DFT results

Task: estimate the DFT (PBEsol) result for GeSiO₄ [C222₁].
Answer: mean atomic volume 14 Å^3/atom

Q: What does MACE-MPA-0 (machine-learned potential) give for AgBiSeTe [R3m]?
A: The second-order elastic constant C11 is 50.77 GPa, the second-order elastic constant C12 is 49.76 GPa, the second-order elastic constant C13 is 17.25 GPa, the second-order elastic constant C33 is 25.83 GPa and the second-order elastic constant C44 is 6.34 GPa.

Task: estimate the DFT (PBEsol) result for lacunar spinel Mo₄GaSe₈ (+1% isotropic strain within the (111) plane) (remark: doubtful: the cells may differ in a second way, such as a distortion that only some of them made, so their differences needn't come from the stated change).
Answer: a-axis lattice constant 10.14 Å, ρ 6.915 g/cm3, nearest-neighbor distance averaged over all atoms 2.440 Å, shortest bond length from Ga to its first coordination sphere 2.414 Å, d_max from Ga to its first coordination shell 2.419 Å and (111) out-of-plane strain -1.383 %
In the lab, unstrained Mo4GaSe8 (F-43m) shows a = 10.161 Å (100 K, diffraction).

Q: What does HSE06 hybrid DFT give for B1 KBr (under 1 GPa)?
A: The calculated lowest direct band-gap energy E_dir is 5.606 eV.
Experiment gives KBr (Fm-3m) at ambient pressure a band gap of 7.4 eV.